Relaxed structures from a DFT study of interstitial Mn in MgAl2O4 (Fd-3m)

They can include metastable forms and reference structures, such as a clean host or a free molecule. Learned potentials proposed many of the starting structures, and made any amorphous part.

A periodic cell (Al24Mg12MnO48, charge +1, atomic moments summing to 3.8 μB), relaxed in r2SCAN with forces of up to 0.17 eV/Å left:
85
Lattice="-8.0847 -4.0424 4.0424 -4.0424 4.0424 8.0847 -4.0424 8.0847 -4.0424" pbc="T T T"
Al -4.018 5.985 -1.965
Al -6.035 8.008 -1.983
O -5.925 6.097 -1.867
O -9.963 3.857 -0.095
O -4.122 6.095 -0.068
O -5.908 7.882 -0.091
Al -8.06 3.983 0.02
Al -6.039 5.989 0.027
Al -2.035 1.998 0.116
O -7.959 5.888 0.127
O -3.954 1.882 0.195
O -6.162 4.095 0.156
Mg -11.147 4.945 0.99
Mg -6.991 8.984 0.979
Mg -7.066 0.953 1.058
O -7.971 4.106 1.949
O -3.945 0.068 1.999
O -10.172 1.812 1.967
O -2.137 1.872 2
O -6.18 5.902 1.953
Al -8.115 6.017 1.994
Al -10.141 7.999 2.019
O -8.213 -0.185 2.15
Al -4.042 1.975 2.088
Al -6.07 4.006 2.053
O -10.038 6.108 2.106
O -8.222 7.924 2.105
O -5.965 2.105 2.181
O -12.206 3.854 2.174
O -4.165 3.899 2.182
Mn -8.345 10.324 2.507
Mg -9.098 2.978 3.049
Mg -5.018 7.02 3.033
Mg -5.05 -1.074 3.088
O -8.271 6.169 3.866
O -10.01 7.932 3.919
O -8.209 -1.967 3.954
O -10.009 -0.189 3.953
Al -6.098 1.947 4.034
O -4.158 2.094 3.993
Al -4.004 4.024 4.037
Al -10.141 6.022 4.027
Al -8.1 -0.063 4.065
O -5.96 3.897 4.063
Al -12.095 3.97 4.065
Al -8.085 8.009 4.084
O -6.201 0.053 4.156
O -8.001 1.849 4.166
O -10.18 4.107 4.184
O -12.007 5.887 4.179
O -6.148 8.073 4.189
O -7.873 9.856 4.296
Mg -7.206 5.142 4.914
Mg -11.097 0.95 5.095
Mg -11.079 9.079 5.053
O -6.23 1.858 5.923
O -3.908 4.152 5.932
O -8.001 0.054 5.971
O -11.986 4.104 5.973
O -10.179 5.9 5.962
O -7.953 8.068 5.999
Al -8.118 1.942 6.082
Al -10.087 4.011 6.085
Al -12.088 6.015 6.085
Al -14.082 8.049 6.082
Al -6.067 8.002 6.093
O -9.978 2.114 6.191
O -8.054 3.904 6.208
O -5.961 5.97 6.214
O -13.99 6.12 6.191
O -12.19 7.929 6.189
Mg -5.911 3.841 6.477
Mg -9.072 -1.065 7.124
Mg -9.103 7.013 7.128
O -8.194 2.103 7.999
O -9.976 3.907 7.993
O -12.196 6.111 8.002
Al -10.085 1.985 8.111
O -10.189 0.076 8.215
O -11.986 1.881 8.213
Al -8.115 4.013 8.198
Al -14.077 5.973 8.151
O -6.23 4.157 8.307
O -10.192 1.871 10.023
Al -12.083 1.998 10.131

A periodic cell (Al24Mg12MnO48, charge -3, atomic moments summing to 1.9 μB), relaxed in r2SCAN with forces of up to 0.28 eV/Å left:
85
Lattice="-8.0847 -4.0424 4.0424 -4.0424 4.0424 8.0847 -4.0424 8.0847 -4.0424" pbc="T T T"
Al -5.904 8.11 -2.069
Al -3.966 6.094 -2
O -5.828 6.229 -1.976
Mn -8.766 5.365 -0.665
O -5.795 8.035 -0.194
Al -6.288 6.088 -0.132
O -4.064 6.2 -0.135
Al -1.96 2.046 -0.007
O -3.848 1.921 0.106
O -7.973 7.008 0.12
O -5.862 4.039 0.162
Al -7.703 3.731 0.252
Mg -7.2 8.795 0.912
Mg -10.923 5.109 0.961
Mg -7.102 1.176 1.093
Al -8.38 6.128 1.726
O -3.703 0.096 1.812
O -6.223 5.955 1.833
O -10.148 1.949 1.876
O -2.042 1.962 1.9
O -7.405 3.088 1.865
Al -10.066 0.053 2.023
Al -5.962 4.148 2.018
Al -3.918 1.968 2.057
O -12.1 3.966 2.073
O -8.175 -0.062 2.165
O -4.132 3.885 2.153
O -5.656 1.54 2.326
O -10.222 6.359 2.288
O -8.315 8.023 2.315
Mg -5.254 -0.424 2.825
Mg -8.998 3.19 2.946
Mg -5.116 7.097 2.984
O -8.172 -1.865 3.942
O -9.985 -0.08 3.949
O -5.939 3.921 3.892
O -4.079 2.161 4.018
Al -12.061 4.016 4.01
Al -4.053 4.054 4.031
Al -8.114 0.055 4.122
Al -6.062 2.006 4.091
Al -10.128 6.115 4.118
O -10.086 8.067 4.101
Al -8.138 8.08 4.134
O -8.013 1.978 4.219
O -10.174 4.173 4.197
O -12.015 5.904 4.158
O -8.29 6.254 4.215
O -6.181 8.173 4.172
O -7.987 9.948 4.191
O -6.289 0.157 4.349
Mg -7.058 5.066 5.041
Mg -11.122 1.032 5.056
Mg -11.225 9.178 5.244
O -12.02 4.11 5.937
O -4.004 4.203 5.877
O -12.474 7.843 5.888
O -8.077 0.218 6.047
O -6.203 2.007 6.016
Al -12.235 6.004 5.991
O -10.297 5.968 6.02
O -7.9 8.245 6.021
Al -8.122 2.086 6.093
Al -10.135 4.082 6.099
O -14.162 5.983 6.068
Al -6.159 0.104 6.235
O -10.03 2.184 6.207
O -8.199 3.989 6.2
O -5.932 6.213 6.167
Mg -8.979 7.006 6.987
Mg -4.953 3.031 7.099
Mg -9.062 -1.003 7.155
O -14.38 7.838 7.741
O -12.311 6.076 7.833
O -8.211 2.186 7.99
O -9.996 4.005 8.015
Al -14.208 6.029 8.012
O -10.285 0.157 8.141
Al -10.125 2.085 8.101
Al -8.014 4.071 8.078
O -6.063 4.205 8.131
O -12.057 1.956 8.165
Al -10.245 -0.206 9.983
O -10.247 2.035 9.977
Al -12.12 2.072 10.111

A periodic cell (Al24Mg12MnO48, charge -3, atomic moments summing to 3.5 μB), relaxed in r2SCAN with forces of up to 0.26 eV/Å left:
85
Lattice="-8.0847 -4.0424 4.0424 -4.0424 4.0424 8.0847 -4.0424 8.0847 -4.0424" pbc="T T T"
Al -5.898 8.118 -2.058
Al -3.964 6.082 -2.016
O -5.819 6.237 -1.989
Mn -8.891 5.429 -0.512
O -5.782 8.003 -0.179
Al -6.24 6.101 -0.142
O -4.057 6.175 -0.144
Al -1.962 2.059 0.02
O -3.851 1.931 0.132
Al -7.643 3.703 0.131
O -5.82 4.109 0.183
O -7.966 6.985 0.178
Mg -7.205 8.792 0.905
Mg -10.954 5.111 1.007
Mg -7.114 1.173 1.084
O -3.7 0.108 1.842
O -7.407 3.08 1.784
O -10.142 1.938 1.863
O -2.028 1.98 1.943
O -6.261 5.957 1.861
Al -8.33 6.167 1.906
Al -10.065 0.047 2.022
Al -5.977 4.139 2.022
Al -3.911 1.988 2.081
O -12.095 3.939 2.072
O -8.175 -0.062 2.175
O -4.15 3.897 2.165
O -5.663 1.558 2.328
O -10.221 6.384 2.291
O -8.324 8.079 2.323
Mg -5.269 -0.385 2.815
Mg -8.976 3.187 2.904
Mg -5.118 7.101 2.983
O -5.968 3.922 3.893
O -8.174 -1.862 3.952
O -9.986 -0.075 3.952
O -4.095 2.167 4.032
Al -12.026 3.973 3.996
Al -4.086 4.074 4.036
Al -8.116 0.061 4.138
Al -6.066 2.009 4.103
O -11.984 5.8 4.094
Al -10.132 6.1 4.104
O -8.255 6.231 4.057
O -10.067 8.059 4.123
Al -8.143 8.103 4.129
O -8.008 1.983 4.214
O -10.133 4.14 4.191
O -6.183 8.172 4.17
O -7.973 9.968 4.189
O -6.286 0.162 4.356
Mg -7.068 5.079 5.044
Mg -11.113 1.026 5.077
Mg -11.264 9.131 5.33
O -12.533 7.7 5.54
O -12.004 4.083 5.924
O -4.006 4.203 5.891
Al -12.253 5.96 5.921
O -6.211 2.017 6.024
O -10.258 5.958 5.99
O -7.905 8.217 6
O -8.079 0.225 6.062
Al -8.119 2.092 6.106
Al -10.117 4.078 6.091
O -14.194 5.953 6.078
Al -6.164 0.118 6.248
O -10.022 2.194 6.213
O -8.189 4.001 6.214
O -5.94 6.215 6.18
Mg -8.986 7.022 7.016
Mg -4.972 3.036 7.11
Mg -9.028 -0.961 7.269
O -14.335 7.865 7.731
O -12.299 6.055 7.766
O -8.209 2.19 8.01
O -9.994 4.012 8.02
Al -14.196 6.029 7.997
O -10.36 0.197 8.101
Al -10.132 2.091 8.103
Al -8.01 4.07 8.098
O -12.083 1.98 8.188
O -6.064 4.222 8.153
Al -10.236 -0.227 9.942
O -10.241 2.041 9.984
Al -12.122 2.071 10.123

A periodic cell (Al24Mg12MnO48, charge +2, atomic moments summing to 4.8 μB), relaxed in r2SCAN with forces of up to 0.15 eV/Å left:
85
Lattice="-8.0847 -4.0424 4.0424 -4.0424 4.0424 8.0847 -4.0424 8.0847 -4.0424" pbc="T T T"
Al -4.052 5.97 -1.987
Al -6.042 7.944 -1.992
O -5.947 6.069 -1.872
O -9.985 3.843 -0.072
O -4.143 6.066 -0.071
O -5.923 7.837 -0.094
Al -6.069 5.98 0.045
Al -2.019 1.997 0.125
Al -8.083 3.977 0.05
O -7.982 5.873 0.144
O -3.922 1.889 0.199
O -6.186 4.077 0.166
Mg -6.333 9.608 0.292
Mg -11.154 4.934 1.011
Mg -7.077 0.953 1.064
O -3.938 0.072 1.982
O -10.219 1.815 1.969
O -7.987 4.095 1.963
O -6.194 5.883 1.967
Al -8.114 6.025 2.013
Al -10.138 7.988 2.029
O -2.131 1.867 2.123
Al -4.073 1.978 2.065
Al -6.087 4.006 2.058
O -10.07 6.106 2.129
O -8.221 -0.18 2.162
O -5.961 2.099 2.188
O -12.223 3.831 2.174
O -4.168 3.891 2.19
O -8.256 7.924 2.167
Mn -8.089 9.949 2.188
Mg -5.066 7.033 3.04
Mg -5.03 -1.049 3.112
Mg -9.127 2.984 3.052
O -8.29 6.142 3.898
O -10.075 7.9 3.941
O -8.204 -1.952 3.988
O -10.001 -0.188 3.979
Al -6.101 1.965 4.041
O -4.142 2.109 4.015
Al -4.036 4.053 4.041
Al -10.166 6.007 4.039
Al -8.085 -0.032 4.05
Al -12.104 3.902 4.073
O -5.952 3.897 4.066
Al -8.126 7.982 4.113
O -6.188 0.084 4.167
O -7.985 1.891 4.173
O -10.224 4.11 4.189
O -12.154 5.872 4.194
O -6.184 8.08 4.215
O -7.951 9.88 4.205
Mg -7.19 5.128 4.946
Mg -11.113 0.952 5.1
Mg -11.116 9.052 5.082
O -7.949 0.134 5.932
O -6.152 1.911 5.972
O -12.007 4.093 5.987
O -3.928 4.083 5.987
O -10.217 5.901 5.963
O -7.98 8.074 5.998
Al -8.1 1.992 6.084
Al -10.115 4.006 6.098
Al -12.099 5.998 6.13
Al -6.084 8.003 6.108
Al -14.099 8.074 6.136
O -9.978 2.105 6.205
O -8.061 3.906 6.229
O -5.946 5.968 6.235
O -14.061 6.115 6.194
O -12.228 7.9 6.21
Mg -5.801 3.779 6.516
Mg -8.963 -0.926 7.034
Mg -9.117 7.009 7.136
O -8.201 2.092 8.007
O -9.977 3.912 8
O -12.239 6.092 8.013
Al -10.09 1.994 8.123
O -10.201 -0.001 8.238
O -11.989 1.874 8.233
Al -8.108 4.012 8.191
Al -14.117 5.971 8.182
O -6.191 4.152 8.312
O -10.201 1.865 10.038
Al -12.092 1.998 10.154

A periodic cell (Al24Mg12MnO48, charge +4, atomic moments summing to 2.9 μB), relaxed in r2SCAN with forces of up to 0.13 eV/Å left:
85
Lattice="-8.0847 -4.0424 4.0424 -4.0424 4.0424 8.0847 -4.0424 8.0847 -4.0424" pbc="T T T"
Al -2.049 3.985 -1.982
Al -6.045 7.934 -1.992
Al -4.064 5.986 -1.929
O -5.939 6.058 -1.882
O -9.981 3.827 -0.086
O -4.143 6.061 -0.053
O -5.919 7.82 -0.096
Al -8.079 3.954 0.035
Al -6.069 5.971 0.048
Al -2.017 2.006 0.127
O -7.981 5.858 0.141
O -3.917 1.892 0.181
O -6.183 4.057 0.162
Mg -6.281 9.605 0.24
Mg -11.143 4.936 1.006
Mg -7.066 0.973 1.053
O -10.269 1.844 1.925
O -3.943 0.075 1.991
Al -4.065 1.961 2.02
O -7.981 4.043 1.957
Al -8.098 5.927 1.993
O -6.197 5.864 1.972
Al -10.134 7.997 2.031
O -2.147 1.88 2.148
Al -6.078 3.98 2.058
O -10.009 6.133 2.097
Mn -8.092 9.981 2.141
O -8.229 -0.127 2.171
O -5.928 2.076 2.218
O -12.221 3.826 2.168
O -4.16 3.843 2.233
O -8.221 8.132 2.154
Mg -5.07 7.033 3.045
Mg -5.04 -1.051 3.119
Mg -9.136 2.952 3.06
O -8.251 6.177 3.833
O -10.051 7.895 3.925
O -8.204 -1.935 3.992
O -10.007 -0.169 3.978
Al -10.14 6.006 4.02
O -7.98 9.912 3.995
Al -8.088 -0.014 4.066
Al -6.1 1.962 4.05
Al -12.102 3.899 4.077
O -5.944 3.874 4.085
Al -4.045 4.044 4.065
Al -8.119 7.997 4.096
O -6.187 0.096 4.188
O -7.962 1.912 4.229
O -4.128 2.073 4.195
O -10.214 4.116 4.18
O -12.164 5.879 4.2
O -6.197 8.104 4.207
Mg -7.198 5.131 4.922
Mg -11.136 0.932 5.124
Mg -11.114 9.034 5.078
O -10.17 5.899 5.941
O -7.925 0.17 5.96
O -5.967 1.906 6.02
O -3.951 3.901 6.03
O -12.008 4.107 5.987
O -7.996 8.132 5.954
Al -8.166 1.999 6.11
Al -10.118 4.001 6.098
Al -12.017 5.989 6.112
Al -14.113 8.073 6.14
O -10.012 2.102 6.22
O -8.032 3.882 6.231
O -5.94 5.975 6.227
O -14.263 6.082 6.184
O -12.257 7.853 6.183
Mg -5.854 3.818 6.523
Mg -8.969 -0.893 7.043
Mg -9.092 7.028 7.117
O -8.212 2.082 8.016
O -9.979 3.91 8
O -12.255 6.069 7.963
Al -10.11 1.997 8.143
Al -8.109 4.006 8.197
Al -14.112 5.971 8.161
O -10.224 -0.001 8.262
O -12.019 1.852 8.286
O -6.194 4.165 8.327
O -10.247 1.846 10.065
Al -12.111 2.073 10.173

A periodic cell (Al24Mg12MnO48, charge +4, atomic moments summing to 2.9 μB), relaxed in r2SCAN with forces of up to 0.17 eV/Å left:
85
Lattice="-8.0847 -4.0424 4.0424 -4.0424 4.0424 8.0847 -4.0424 8.0847 -4.0424" pbc="T T T"
Al -3.91 6.062 -2.009
Al -6.037 8.042 -2.017
Al -2.016 3.944 -1.943
O -5.914 6.005 -1.905
Mn -5.826 2.087 -0.08
O -9.893 3.86 -0.093
O -4.108 6.161 -0.106
O -5.913 7.973 -0.119
Al -1.963 1.971 0.028
Al -8.063 4.056 0.021
Al -5.994 6.128 0.025
O -4.028 1.878 0.119
O -6.057 3.97 0.057
O -7.874 5.911 0.107
Mg -11.043 4.983 1.036
Mg -7.038 9.075 1.043
Mg -7.342 0.811 1.224
O -5.938 2.083 1.848
O -3.922 0.054 1.923
O -10.085 1.881 1.915
O -2.144 1.854 1.914
O -7.897 4.121 1.898
O -6.095 5.9 1.884
Al -8.021 6.045 2.027
Al -3.984 1.953 2.111
O -12.209 3.886 2.134
Al -6.022 4.04 2.094
O -9.938 6.161 2.13
Al -10.076 8.051 2.066
O -4.153 3.852 2.194
O -8.159 7.956 2.165
O -8.242 -0.291 2.285
Mg -4.981 7.021 3.026
Mg -5.042 -1.054 3.07
Mg -9.021 3.022 3.069
O -8.133 6.149 3.928
O -8.169 -2.019 4.015
O -9.994 -0.193 4.012
O -4.212 2.037 3.958
O -5.981 3.817 3.952
Al -12.073 4.021 4.041
Al -10.025 6.014 3.971
Al -7.947 8.055 4.032
Al -8.086 -0.098 4.142
Al -4.05 3.957 4.09
O -9.94 7.934 4.096
O -6.164 0.081 4.196
O -7.953 1.846 4.185
Al -6.07 1.96 4.235
O -10.148 4.16 4.178
O -11.912 5.937 4.178
O -6.042 8.174 4.171
O -7.904 9.972 4.166
Mg -11.261 9.201 4.901
Mg -11.15 0.926 5.067
Mg -7.08 5.01 5.099
O -7.868 8.198 5.94
O -7.954 0.075 6.038
Al -10.083 3.96 6.034
O -3.9 4.06 5.983
O -11.951 4.152 5.962
Al -12.11 6.023 6.03
O -6.193 1.862 6.083
Al -8.128 1.978 6.077
O -10.106 5.992 6.117
Al -14.12 8.026 6.092
O -10.066 2.106 6.231
O -8.218 3.88 6.196
O -13.941 6.128 6.226
O -5.952 6.07 6.239
O -12.078 7.944 6.177
Mg -9.697 7.943 6.193
Mg -9.071 -1.107 7.077
Mg -5.023 2.999 7.134
O -8.35 2.171 7.973
O -10.003 4.218 7.995
O -11.924 6.164 7.973
Al -10.159 1.829 8.101
Al -8.05 3.981 8.099
Al -14.143 6.019 8.111
O -10.199 -0.018 8.232
O -12.007 1.843 8.243
O -6.198 4.101 8.22
O -10.189 1.843 10.009
Al -12.129 1.901 10.183

A periodic cell (Al24Mg12MnO48, charge +3, atomic moments summing to 3.8 μB), relaxed in r2SCAN with forces of up to 0.16 eV/Å left:
85
Lattice="-8.0847 -4.0424 4.0424 -4.0424 4.0424 8.0847 -4.0424 8.0847 -4.0424" pbc="T T T"
Al -2.055 4.052 -1.986
Al -4.091 6.035 -1.998
Al -6.119 8.023 -2.016
O -5.989 6.162 -1.899
O -9.995 3.807 -0.195
O -4.196 6.158 -0.098
O -6.007 7.983 -0.09
Al -2.061 2.061 -0.036
Al -8.095 4.014 -0.011
Al -6.111 6.025 0.018
O -6.219 4.128 0.132
O -8.045 5.942 0.131
O -3.924 1.967 0.166
Mg -11.026 4.852 0.884
Mg -7.108 1.038 1.051
Mg -7.262 8.846 1.125
O -3.939 0.172 1.949
O -8.043 4.13 1.91
O -6.232 5.956 1.926
O -10.263 1.925 1.951
Al -4.109 2.065 2.025
Al -6.102 4.055 2.044
Al -8.146 6.007 2.044
O -2.086 1.969 2.074
O -12.278 4.007 2.145
O -10.201 6.147 2.147
O -8.218 -0.086 2.184
O -5.967 2.145 2.202
O -4.195 3.959 2.173
O -8.321 7.872 2.215
Mg -5.077 -0.961 3.049
Mg -5.085 7.087 3.032
Mg -9.152 3.053 3.084
O -8.246 6.127 3.943
O -10.014 -0.096 3.96
Al -8.108 0.1 4.049
O -3.964 2.177 3.967
O -5.961 3.937 3.972
O -10.05 7.953 3.964
O -8.21 -1.883 4.109
Al -6.148 2.069 4.087
Al -12.151 3.968 4.08
Al -4.113 4.172 4.071
O -12.174 5.965 4.09
Al -10.094 6.064 4.08
Al -8.141 8.057 4.093
O -6.222 8.203 4.146
O -6.162 0.181 4.186
O -8.012 1.971 4.187
O -10.289 4.191 4.166
O -7.996 9.999 4.156
Mg -11.182 9.091 5.043
Mg -11.122 1.011 5.106
Mg -7.089 5.065 5.084
O -12.072 4.184 5.945
O -10.278 5.979 5.943
O -14.08 6.197 5.869
O -7.979 0.187 5.962
O -6.173 1.965 5.979
O -3.954 4.216 5.997
O -8.002 8.18 5.969
Al -6.102 0.08 6.105
Al -8.13 2.064 6.111
Al -10.136 4.068 6.091
Al -12.131 6.066 6.095
Mg -8.224 -1.662 6.193
O -10.035 2.191 6.197
O -8.223 3.984 6.208
O -5.951 6.193 6.2
O -12.274 7.96 6.173
Mg -5.08 3.083 7.11
Mg -9.128 7.072 7.091
Mn -10.019 -1.687 7.98
O -8.222 2.195 8.01
O -10.021 3.999 8.003
O -12.311 6.122 7.95
Al -10.127 2.101 8.096
Al -8.115 4.084 8.108
O -10.27 0.216 8.222
O -12.048 1.989 8.229
Al -14.18 6.019 8.18
O -6.184 4.227 8.251
O -10.248 1.967 10.044
Al -10.128 0.1 10.118
Al -12.142 2.075 10.121

A periodic cell (Al24Mg12MnO48, charge +3, atomic moments summing to 3.9 μB), relaxed in r2SCAN with forces of up to 0.13 eV/Å left:
85
Lattice="-8.0847 -4.0424 4.0424 -4.0424 4.0424 8.0847 -4.0424 8.0847 -4.0424" pbc="T T T"
Al -4.087 5.983 -2.034
O -5.975 6.169 -1.958
O -10.048 3.878 -0.129
Al -8.128 4.01 -0.063
Al -6.111 6.04 -0.058
O -4.172 6.167 -0.139
O -6.02 7.952 -0.145
Al -2.03 2.101 0.049
O -3.94 1.932 0.139
O -6.222 4.126 0.059
O -8.032 5.92 0.051
Mg -7.086 1.033 1.006
Mg -11.131 5.037 0.997
Mg -7.116 9.096 0.968
O -10.306 1.784 1.829
O -6.23 5.939 1.844
O -3.943 0.127 1.917
O -2.138 1.908 1.914
O -8.026 4.134 1.924
Al -6.068 4.062 1.921
Al -8.131 6.103 1.9
Al -2.036 -0.007 2.002
Al -4.056 2.047 2.024
O -5.983 2.182 2.14
O -12.241 3.894 2.11
O -10.03 6.195 2.096
O -8.229 7.977 2.107
O -8.193 -0.051 2.166
O -4.196 3.977 2.151
Mg -9.247 2.849 2.788
Mg -5.098 -0.988 3.023
Mg -5.082 7.014 2.991
O -4.202 2.201 3.936
O -8.221 6.119 3.862
O -10.011 7.971 3.909
O -8.192 -1.891 3.958
O -9.987 -0.052 3.958
Al -8.107 -0.038 4.05
Al -6.062 2.033 4.018
Al -12.256 4.013 4.007
O -6.095 4.035 3.971
Al -4.001 4.087 4.015
Al -10.188 6.11 4.002
Al -8.067 8.027 4.047
O -9.971 4.16 4.126
O -12.032 5.887 4.095
O -6.179 8.113 4.114
O -6.224 0.19 4.15
O -7.982 2.214 4.168
Mn -8.001 4.31 4.167
O -7.949 9.873 4.172
Mg -11.14 1.043 5.062
Mg -11.148 9.076 5.053
O -7.985 0.186 5.931
O -12.023 4.106 5.876
O -4.097 4.164 5.95
O -10.262 5.929 5.908
O -8.011 8.115 5.94
O -6.188 2.058 5.957
Mg -6.221 4.395 5.956
Al -12.164 6.038 6.032
Al -6.107 8.026 6.03
Al -6.076 0.024 6.057
Al -8.121 2.029 6.126
Al -10.163 4.052 6.11
O -14.079 6.149 6.138
O -12.274 7.937 6.135
O -9.999 2.166 6.183
O -8.165 3.982 6.195
O -5.925 6.215 6.229
Mg -9.121 7.016 7.045
Mg -9.097 -0.997 7.06
Mg -4.926 2.883 7.222
O -12.269 6.141 7.949
O -8.215 2.159 7.996
O -10.008 3.955 7.985
Al -14.161 5.975 8.033
Al -10.121 2.034 8.106
Al -8.129 4.071 8.144
O -6.174 4.166 8.086
O -10.231 0.11 8.204
O -12.018 1.926 8.205
O -10.249 1.891 10.016
Al -10.123 -0.019 10.102
Al -12.108 2.093 10.12

A periodic cell (Al24Mg12MnO48, charge +2, atomic moments summing to 4.7 μB), relaxed in r2SCAN with forces of up to 0.13 eV/Å left:
85
Lattice="-8.0847 -4.0424 4.0424 -4.0424 4.0424 8.0847 -4.0424 8.0847 -4.0424" pbc="T T T"
Al -4.096 6.093 -2.006
O -5.965 6.247 -1.904
O -10.028 3.991 -0.05
O -4.179 6.249 -0.097
O -5.973 8.041 -0.103
Al -2.062 2.074 -0.044
Al -8.08 4.126 -0.027
Al -6.083 6.125 0.008
O -3.95 1.93 0.101
O -6.186 4.214 0.118
O -7.992 6.004 0.135
Mg -11.268 5.227 0.848
Mg -7.104 9.149 1.022
O -3.938 0.15 1.89
O -10.198 1.968 1.91
O -2.117 1.953 1.883
O -7.988 4.157 1.914
O -6.197 5.994 1.926
Al -2.036 0.063 2.021
Al -4.032 2.046 1.999
Al -6.026 4.107 2.015
Al -8.077 6.144 2.039
O -8.202 0.083 2.075
O -6.09 2.15 2.103
O -4.161 3.943 2.096
O -12.173 4.004 2.145
O -10.032 6.125 2.144
O -8.23 8.012 2.138
Mg -8.214 2.178 2.297
Mn -9.95 3.922 2.441
Mg -5.05 -0.97 3.015
Mg -5.088 7.1 3.061
O -8.257 -1.8 3.812
O -10.025 -0.066 3.888
O -4.17 2.148 3.893
O -5.941 3.951 3.907
O -8.236 6.218 3.943
O -10.022 8.011 3.941
Al -4.043 4.068 4.026
Al -8.117 8.131 4.048
Al -8.105 0.034 4.063
Al -6.038 2.033 4.08
Al -12.203 4.111 4.15
O -6.181 0.109 4.158
O -7.956 1.921 4.156
O -12.05 6.014 4.212
Al -10.143 6.163 4.151
O -6.214 8.245 4.152
O -8.004 10.05 4.173
O -10.289 4.252 4.283
Mg -11.113 1.064 5.024
Mg -7.1 5.055 5.008
Mg -11.123 9.13 5.078
O -7.979 0.104 5.944
O -3.945 4.188 5.947
O -6.166 1.925 5.952
Al -8.086 2.044 6.04
O -12.045 4.209 6.044
O -10.246 6.006 6.045
Al -6.116 8.095 6.043
O -8.002 8.256 5.962
Al -6.089 0.032 6.068
Al -10.08 4.042 6.081
Al -12.147 6.108 6.106
O -5.97 6.229 6.104
O -9.982 2.13 6.159
O -8.166 3.944 6.16
O -14.055 6.222 6.209
O -12.259 8.013 6.209
Mg -9.107 -0.98 7.084
Mg -5.073 3.064 7.06
Mg -9.09 7.135 7.102
O -9.906 3.868 7.923
O -8.159 2.121 7.954
Al -10.072 2.002 8.057
Al -8.036 4.034 8.056
Al -14.21 6.091 8.057
O -12.262 6.228 8.1
O -10.228 0.125 8.201
O -12.008 1.947 8.173
O -6.147 4.205 8.191
Mg -10.975 4.959 8.871
O -10.231 1.951 9.989
Al -12.147 2.065 10.039
Al -10.13 0.046 10.104

A periodic cell (Al24Mg12MnO48, atomic moments summing to 2.9 μB), relaxed in r2SCAN with forces of up to 0.13 eV/Å left:
85
Lattice="-8.0847 -4.0424 4.0424 -4.0424 4.0424 8.0847 -4.0424 8.0847 -4.0424" pbc="T T T"
Al -4.047 6.068 -2.219
Al -6.063 8.097 -1.987
O -5.931 6.178 -1.871
O -10.043 3.92 -0.17
Mn -3.287 5.269 -0.154
Al -2.029 1.992 -0.058
O -6.018 8.076 -0.137
Al -8.144 4.044 0.004
O -3.921 1.893 0.109
O -6.265 4.158 0.129
O -8.051 5.951 0.1
Al -6.145 6.086 0.072
O -4.445 6.414 0.601
Mg -7.117 1.029 0.953
Mg -11.138 5.022 0.981
Mg -7.132 9.101 1.026
O -10.141 1.828 1.721
O -3.918 0.123 1.924
O -2.14 2.043 1.897
O -8.106 4.096 1.907
Al -4.109 2.005 2.018
Al -6.152 4.025 2.022
O -6.376 5.889 1.994
Al -8.196 6.008 2.015
O -8.19 -0.148 2.066
O -6.005 2.103 2.123
O -10.092 6.169 2.131
O -8.271 7.949 2.074
O -12.234 3.925 2.169
O -4.212 3.889 2.168
Mg -4.968 6.946 2.783
Mg -5.082 -1.003 3.008
Mg -9.237 2.947 3.053
O -8.205 -1.933 3.888
O -9.976 -0.155 3.873
O -4.215 2.107 3.94
O -6.016 3.9 3.945
O -8.255 6.16 3.891
O -10.039 7.981 3.902
Al -8.08 8.041 3.932
Al -8.09 -0.014 3.971
Al -6.116 2.004 4.027
Al -4.127 4.024 4.042
O -6.147 8.133 3.959
O -7.987 9.98 4.03
O -6.229 0.08 4.147
O -7.999 1.886 4.14
Al -12.123 4.051 4.146
Al -10.091 6.068 4.087
O -10.195 4.186 4.207
O -11.953 5.925 4.23
Mg -7.133 5.067 5.002
Mg -11.094 9.11 5.072
Al -6.024 8.014 5.838
O -7.921 8.097 5.777
O -8.131 0.1 5.937
Mg -10.436 0.309 5.862
O -6.223 1.873 5.946
O -3.931 4.127 5.907
O -10.143 6.028 5.996
Al -6.116 -0.024 6.054
Al -8.091 2.056 6.063
Al -10.085 4.086 6.097
O -11.942 4.284 6.083
Al -12.059 6.108 6.099
O -5.947 6.131 6.117
O -14.029 6.196 6.093
O -12.258 8 6.138
O -9.963 2.161 6.228
O -8.167 3.943 6.193
Mg -5.098 3.038 7.015
Mg -9.028 7.194 7.127
Mg -8.974 -1.159 7.191
O -12.246 6.214 7.94
O -10.228 0.1 8.045
O -8.17 2.145 7.998
O -9.964 3.949 8.015
Al -14.129 6.023 7.964
Al -10.1 2.069 8.097
Al -8.075 4.047 8.096
O -12.023 1.89 8.163
O -6.143 4.154 8.227
O -10.219 1.884 9.96
Al -10.108 -0.01 10.065
Al -12.13 1.994 10.058
